Calculated properties

Within hybrid DFT (HSE06), the neutral point defect S_i in ZnCd5S2Se4 in Cm (calculated in a cell of 36 atoms) is found to have a computed widest band gap in the vicinity of the Fermi level of 1.559 eV and a computed E_LUMO − E_HOMO of 1.559 eV. AlGa4InAs6 in Pm was studied in HISS, where its computed widest band gap in the vicinity of the Fermi level equals 1.576 eV and its computed E_LUMO − E_HOMO equals 1.576 eV. Within r2SCAN0, Be8PO7 in Cc (middle pair) is found to have a computed widest band gap in the vicinity of the Fermi level of 3.932 eV, a computed E_LUMO − E_HOMO of 3.070 eV, a total spin moment per cell of 2 μ_B and a maximum atom-resolved spin moment of 0.359 μ_B. CuBSSe in Cc was studied in optB88-vdW, where its computed widest band gap in the vicinity of the Fermi level equals 1.498 eV and its computed E_LUMO − E_HOMO equals 1.498 eV. Within mTASK, the point defect Bi_Sn in BaB2SnO6 in R-3 (site fraction 1/4) is found to have a computed widest band gap in the vicinity of the Fermi level of 4.053 eV and a computed E_LUMO − E_HOMO of 0.544 eV. B6P5As in Cm was studied in evGW@r2SCAN, where its computed widest band gap in the vicinity of the Fermi level equals 1.901 eV and its computed E_LUMO − E_HOMO equals 1.901 eV. The point defect Na_Zr in cubic BZO in Pm-3m (site fraction 1/8) was studied in hybrid DFT (HSE06), where its computed widest band gap in the vicinity of the Fermi level equals 3.685 eV, its computed E_LUMO − E_HOMO equals 0.000 eV and its maximum atom-resolved spin moment equals 0.408 μ_B. Experimentally, undoped BaZrO3 (Pm-3m) has a band gap of 4.97 eV (powder, 295 K, diffuse reflectance). AuLiP2 in Cc was studied in M06-2X (remark: doubtful), where its computed widest band gap in the vicinity of the Fermi level equals 2.849 eV and its computed E_LUMO − E_HOMO equals 2.849 eV.